Simulation summary

We ran r2SCAN on A15 V3Au (space group Pm-3n) and found that its crystallographic density D$_{x}$ is 10.25 g/cm^3, its ⟨d$_{NN}$⟩ is 2.491 Å, its unit cell dimension a is 4.840 Å and its average of the 14 shortest interatomic distances from the V site is 2.812 Å. In experiments on V3Au (Pm-3n), a = 4.88 Å (A15).
When EuGe2-type calcium disilicide (space group #164) is calculated with PET-OMat-S (machine-learned potential), the heat of formation is -0.36 eV atom⁻¹. When CaSi2 (C12, R-3m) is measured, the formation enthalpy is -151 kJ/mol (298 K).
When NiWMoAl (space group F-43m) is calculated with PBEsol, the θ$_{D}$ from the mean sound velocity is 301.8 K.
We ran r2SCAN on Pt$_{2}$CuAl (space group #123) and found that its heat of formation is -0.75 eV atom⁻¹.
When AlB2-type scandium diboride (space group #191) (P = 5 GPa) is calculated with PET-OMAD-S (machine-learned potential), the stiffness matrix element C44 is 183.4 GPa, the Hill-averaged Poisson ratio is 0.121, the polycrystalline longitudinal elastic wave velocity v$_{l}$ is 10.75 km s⁻¹, the S-wave velocity of the polycrystalline material is 7.058 km s⁻¹ and the θ$_{D}$ from the mean sound velocity is 1085 K. In the lab, ScB2 (P6/mmm) at ambient pressure shows a Debye temperature of 790 K (calorimetric).
We ran GW (G0W0 from PBEsol) on YGaN$_{2}$ (space group #115) (-1% biaxial strain parallel to (001)) and found that its calculated minimum direct band gap is 2.672 eV.
We ran PBEsol on Ga (space group Cmce) (+1% uniaxial strain along [100], other dimensions held) and found that its electron-phonon coupling parameter is 0.460 and its 300 K electron mean free path is 12.08 nm. Experimentally, unstrained Ga (Cmce) has an electron–phonon coupling constant of 0.4 (by McMillan's formula, from Tc and Debye temperature, mu* = 0.1).
We ran SCAN on clausthalite (lead(II) selenide) (-1.5% biaxial strain parallel to (111)) and found that its E(ε) − E(0) is 3.284 meV atom⁻¹ and its average of the two in-plane principal stresses (tension taken as positive) is -1.202 GPa.
We ran PBE on Ni3O2 (space group R-3m) and found that its calculated electronic band gap is 0.00 eV.
When B2 AuZn (space group Pm-3m) (+1% uniaxial strain along [111]) is calculated with PBEsol, the mean density of states in a window of roughly ±0.2 eV centred on E$_{F}$ is 0.234 states/eV per atom, the avg. Fermi velocity v$_{F}$ is 15.15 10⁵ m/s, the isotropically averaged Drude plasma energy is 9.493 eV, the intraband plasma energy for polarisation parallel to the basal plane is 9.482 eV, the bare c-axis plasma frequency ω$_{p}$,c is 9.515 eV and the (ρλ)_avg over directions is 8.114 10⁻¹⁶ Ω m².
We ran r2SCAN on CaMg$_{2}$As$_{2}$ (space group #164) and found that its cell volume per atom is 23.3 Å3/atom. In experiments on CaMg2As2 (P-3m1), the volume is 23.26 Å³/atom (diffraction).
We ran PET-OMAD-S (machine-learned potential) on β-cobalt aluminide (P = 6 GPa) and found that its cell volume per atom is 10.9 Å3/atom.
When ZrNbC$_{2}$ (space group #123) ((1,1) superlattice) is calculated with r2SCAN, the intrinsic resistivity at 300 K is 26.3 micro-ohm cm. In the lab, Zr0.5Nb0.5C (alloy, Fm-3m) shows a resistivity of 68 μΩ cm (before irradiation).
We ran r²SCAN+rVV10 on NaCl-type calcium sulphide (uniaxially strained by -2% along [001]) and found that its calculated electronic band gap is 2.70 eV. When unstrained CaS (Fm-3m) is measured, the band gap is 4.43 eV (roughly, an indirect gap between Γ and X, at an unstated temperature).
When wurtzite zinc(II) oxide (-1.5% (0001) biaxial strain, out-of-plane dimension fixed) is calculated with PW91, the E(ε) − E(0) is 5.940 meV atom⁻¹ and the average of the two in-plane principal stresses (tension taken as positive) is -4.799 GPa.
When NaTlSe$_{2}$ (space group #166) is calculated with r2SCAN, the calculated minimum direct band gap is 0.610 eV.